Crystal & Space group & System & Method & Mean atomic volume [Å^3/atom] & lab value \\
\hline
MnHg2Sn2 & Fmmm, #69 & - & vdW-DF-C09 & 22.2 & - \\
ordered Si0.5Ge0.5 & I-4m2, #119 & - & MACE-MPA-0 (machine-learned potential) & 17.3 & - \\
ordered PbS0.2Se0.8 & I4/mmm, #139 & - & GFN1-xTB (tight binding) & 25.4 & - \\
ordered AlTa0.5Nb0.5O4 & Pnc2, #30 & biaxial ε∥ = -0.75%, (100) plane & r²SCAN & 9.9 & - \\
CdCl2-type magnesium dichloride & - & under 1 GPa pressure & BLYP+D3(BJ) & 21.0 & MgCl2 (R-3m) at ambient pressure: volume = 21.88 Å³/atom (diffraction) \\
scandium niobate & P-4m2, #115 & under 10 GPa pressure & SevenNet-0 (machine-learned potential) & 10.1 & - \\
Na4PNI2 & P3m1, #156 & - & PET-MAD-S 1.6 (machine-learned potential) & 25.8 & - \\
Nb4O5S5 & P-1, #2 & - & PBEsol & 22.6 & - \\
ScInGaAlO6 & R3, #146 & biaxial ε∥ = -3%, (0001) plane & PBE & 10.4 & - \\
magnesia & Fm-3m, #225 & biaxial ε∥ = +1.6%, (001) plane & LDA & 9.4 & unstrained MgO (Fm-3m): volume = 9.34 Å³/atom (diffraction) \\
4H-germanium & - & under 6 GPa pressure & LDA & 20.6 & Ge (Fd-3m) at ambient pressure: volume = 22.63 Å³/atom (diffraction) \\
Au4In7Bi & Amm2 & +1.6% biaxial strain in the (100) plane & PBE & 25.8 & - \\
silicon carbide & Cm, #8 & - & MACE-MPA-0 (machine-learned potential) & 10.8 & SiC (51-layer polytype, R3m): volume = 10.34 Å³/atom (diffraction) \\
Heusler Ni2MnSi & - & - & PBEsol & 11.1 & - \\
delta-hafnium mononitride & - & - & LDA & 11.1 & volume = 11.53 Å³/atom (diffraction) \\
LiSbSe2 & Cm, #8 & - & MACE-MPA-0+D3(BJ) (machine-learned potential) & 22.7 & - \\